Computed values

At the DFT-r2SCAN level, Mn4Fe2GaGe (Pmmm) (remark: doubtful: the average over energy may be far from the value at the Fermi level itself, and can even change the other way) shows a density of states within about 0.2 eV of the Fermi energy of 0.735 states/eV per atom. At the DFT-PBEsol level, ZrRuCoGa intermetallic (F-43m, cubic) (remark: without LO-TO splitting) shows a top zone-centre optical mode of 228 1/cm. At the DFT-r2SCAN level, Ti6Co4Si3Ge3 (Amm2, orthorhombic) (in the unit cell of Hf6Co4Si3Ge3) shows a computed band gap of 0.0 eV. According to PET-OMAD-S (machine-learned potential), Ba4SSe3 (Cmmm, orthorhombic) has a volume per atom of 34 Å^3/atom. According to DFT-HSE06, TiSiGe (Amm2) (-0.75% biaxial strain in the (010) plane) has a volume per atom of 15 Å^3/atom. According to MACE-MPA-0 (machine-learned potential), NaO2I (C2/c, monoclinic) has a volume per atom of 18 Å^3/atom. According to DFT-PBEsol, lithium praseodymium sulfide (LiPrS2) (R-3m, rhombohedral) has a calculated density of 4.236 g cm⁻³, an average nearest-neighbour interatomic distance of 2.742 Å, a unit cell dimension a of 3.986 Å, a c of 18.11 Å and a ⟨d⟩ from the Li site to its 6 NNs of 2.731 Å. According to v2-sregTM, Si2CSn (Pmm2, orthorhombic) (under 3 GPa pressure) (remark: doubtful: the average over energy may be far from the value at the Fermi level itself, and can even change the other way) has a density of states within about 0.2 eV of the Fermi energy of 0.397 states/eV per atom. According to DFT-r2SCAN, InAl4As4Sb (I-4m2, tetragonal) (in the unit cell of GaAl4As4Sb) has an average nearest-neighbour interatomic distance of 2.473 Å and a ⟨d⟩ from the In site to its 4 NNs of 2.585 Å. At the WC level, Sr2FeZnO6 (Fm-3m) (at 6 GPa) shows a net magnetic moment μ of 0.4 μB/atom. At the rSCAN level, lead magnesium lanthanum oxide (PbMgLa2O5) (Immm, orthorhombic) (in the unit cell of BaMgLa2O5) shows a mh* (harmonic average over directions) of 0.971 m0. According to DFT-r2SCAN, CrFe4Rh (F-43m) (+1.5% biaxial strain in the (001) plane) (remark: doubtful) has an orbital magnetic moment of the most magnetic element of -0.036 Bohr magnetons, an E_strained − E_unstrained of 5.387 meV per atom and a mean in-plane stress (negative in compression) of 4.242 GPa. At the DFT-PBEsol level, LaNiO3 (Pm-3m) shows a computed band gap of 0.0 eV. Experimentally, LaNiO3 (phase not stated) has a band gap of 0 eV (metallic, no gap). At the PBEsol+SOC level, nickel hydride (NiH3) (Pm-3m, cubic) shows a density of states within about 0.2 eV of the Fermi energy of 0.215 states/eV per atom. At the DFT (LDA) level, scandium iridium iron boride (ScIrFeB2) (I-4m2, tetragonal) (remark: doubtful) shows a volume per atom of 11 Å^3/atom. According to r2SCAN+D3(BJ), Na4SrTe2F2 (P4/mmm, tetragonal) (under 2 GPa pressure) has a (V − V0)/V0 of -15.82 %. At the DFT-HSE06 level, SnGe12Si (R3m) (at 8 GPa) shows a computed direct band gap of 0.502 eV. At the MACE-MPA-0 (machine-learned potential) level, titanium palladium platinum silicide (Ti3PdPt2Si3) (P3m1, trigonal) shows a lowest q = 0 optical phonon frequency ν_opt (minus sign if imaginary) of 44.54 1/cm. At the DFT-HSE06 level, Sr2CdZnO2S2 (P3m1, trigonal) (in the unit cell of Ba2CdZnO2S2) shows a computed band gap of 2.9 eV. At the HSEsol level, C18H16S2 (P21/c, monoclinic) (under 3 GPa pressure) shows a computed direct band gap of 3.277 eV. At the DFT-HSE06 level, CsScH2P2O8 (P21/c) (+3% uniaxial strain along [100]) shows a computed band gap of 7.0 eV. At the BEEF-vdW level, NbAlN (P4/nmm) (remark: doubtful: the cell is unstable against strain in DFT) shows a bulk modulus B0 of 169 GPa. At the PET-OMat-S (machine-learned potential) level, Co3CuAl4 intermetallic (P2/m, monoclinic) shows a volume per atom of 12 Å^3/atom. At the SevenNet-l3i5 (machine-learned potential) level, HfCo3 intermetallic (Pm-3m, cubic) shows a bulk modulus B0 of 177 GPa. According to DFT-HSE06, TiSn3S6Se2 (C2) (at 0.5 GPa) has a computed direct band gap of 0.927 eV. According to HSE12, T-GdTaO4 has a computed band gap of 6.6 eV. At the PET-OMat-S (machine-learned potential) level, Li2PbSnS2Se2 (P2, monoclinic) (-0.75% equibiaxial strain in (001)) (remark: doubtful: it relaxed to a cell whose proportions differ from the given one's by over 8%) shows an E_strained − E_unstrained of 0.218 meV per atom and a mean in-plane stress (negative in compression) of -0.139 GPa. According to LAK, L12 TiPt3 (Pm-3m) has a volume per atom of 16 Å^3/atom. Measurements on it find a volume of 14.80 Å³/atom (diffraction). At the DFT-PBEsol level, MgRh4Al3 intermetallic (Cmmm, orthorhombic) (+1% equibiaxial strain in (001)) shows a density of states within about 0.2 eV of the Fermi energy of 0.182 states/eV per atom, an E_strained − E_unstrained of 2.789 meV per atom and a mean in-plane stress (negative in compression) of 3.485 GPa. According to MACE-MPA-0 (machine-learned potential), zinc titanium oxide (ZnTiO3) (R-3, rhombohedral) (R-3 atomic arrangement with 38% mixed pairs) has a volume per atom of 11 Å^3/atom. According to DFT-HSE06, CuCoSnSe4 (Imma) has a volume per atom of 21 Å^3/atom. At the DFT-r2SCAN level, Sn3V3C4Ge2 (Pmm2) (on the lattice of Sn3Si3C4Ge2) shows an average nearest-neighbour interatomic distance of 2.170 Å and a mean distance between the V site and its first-shell neighbors of 1.935 Å.